Computed values

GaAlAs2 (P3m1), +3.6% biaxial strain in the (0001) plane
functional: CHGNet 0.3.0 (machine-learned potential)
atomic volume: 24.3 A^3/atom

h-BN (P63/mmc), -1.6% uniaxial strain along [11-20]
functional: rev-vdW-DF2
unit-cell edge length c: 6.541 angstrom
ρ_calc: 2.338 g/cm³
⟨dNN⟩: 1.436 angstrom
shortest N–X distance (X in the first shell): 1.436 angstrom
largest N–ligand distance in the first coordination shell: 1.448 angstrom
mean lateral strain ε_lat: 0.134 %
experiment: unstrained BN (hexagonal, P63/mmc): a = 2.51, c = 6.69 Å (293 K), density 2.25 g/cm³ (theoretical)

SiC3 (P-4m2), +4.5% biaxial strain in the (001) plane
functional: GFN1-xTB (tight binding)
energy relative to the unstrained structure: 50.65 meV/atom
half-trace of the in-plane stress tensor (compression negative): 20.61 GPa

monoclinic MgCdZnO3 (Cm), +1% biaxial strain in the (001) plane
functional: DFT-LDA
electron band mass: 0.16 m₀

Si2CGe (P-4m2), -1% uniaxial strain along [100]
functional: GFN1-xTB (tight binding)
electronic DOS in a window of about ±0.2 eV centered on the Fermi energy: 0.111 states/eV per atom
energy relative to the unstrained structure: 0.903 meV/atom
uniaxial stress σ (positive in tension): -1.692 GPa

cubic VC, +0.8% biaxial strain in the (001) plane
functional: DFT (PBE)
atomic volume: 9.1 A^3/atom
experiment: unstrained VC (Fm-3m): volume 9.14 Å³/atom (diffraction)

trigonal MnZnO2 (P3m1), no spin
functional: DFT (PBE)
remark: doubtful: it includes the strain energy of another functional's geometry
total energy relative to the ferromagnetically initialized calculation: 1647 meV per Mn atom

rhombohedral CeC3O6H3 (R3m)
functional: DFT (PBEsol)
ρ_calc: 3.446 g/cm³
⟨dNN⟩: 1.288 angstrom
unit-cell parameter a: 10.65 angstrom
unit-cell edge length c: 4.050 angstrom
average nearest-neighbor distance at the 9-coordinate Ce site: 2.526 angstrom
experiment: a = 10.706, c = 4.12 Å (296 K, diffraction)

tetragonal KLaNb2O6 (P4/mmm)
functional: DFT (PBEsol)
atomic volume: 12.9 A^3/atom

trigonal InPO4 (P3121)
functional: r²SCAN+rVV10
electron band mass: 0.48 m₀

cubic CeCuBi (F-43m)
functional: DFT (PBE)
ρ_calc: 8.879 g/cm³
⟨dNN⟩: 2.926 angstrom
unit-cell parameter a: 6.758 angstrom
average nearest-neighbor distance at the 8-coordinate Cu site: 2.926 angstrom

trigonal GaAlP2 (P3m1)
functional: DFT (PBE)
remark: doubtful: the k-points may have missed a band edge, or a crossing of bands
electron band mass: 0.15 m₀

rhombohedral AlGaSe2Te (R3m)
functional: PBE+D3(BJ)
ρ_calc: 5.574 g/cm³
⟨dNN⟩: 2.618 angstrom
unit-cell parameter a: 3.741 angstrom
unit-cell edge length c: 28.19 angstrom
average nearest-neighbor distance at the 6-coordinate Al site: 2.612 angstrom

tetragonal LaYTi2O6 (P4/mmm), at 9 GPa
functional: DFT (PBEsol)
calculated bandgap: 0.00 eV

monoclinic Rb2Ag2SiGeO6 (C2), on the lattice of K2Ag2SiGeO6
functional: HSE06 hybrid DFT
calculated lowest direct bandgap: 3.004 eV

rhombohedral Li3CaMnAs3 (R-3)
functional: DFT (PBE)
atomic volume: 20.1 A^3/atom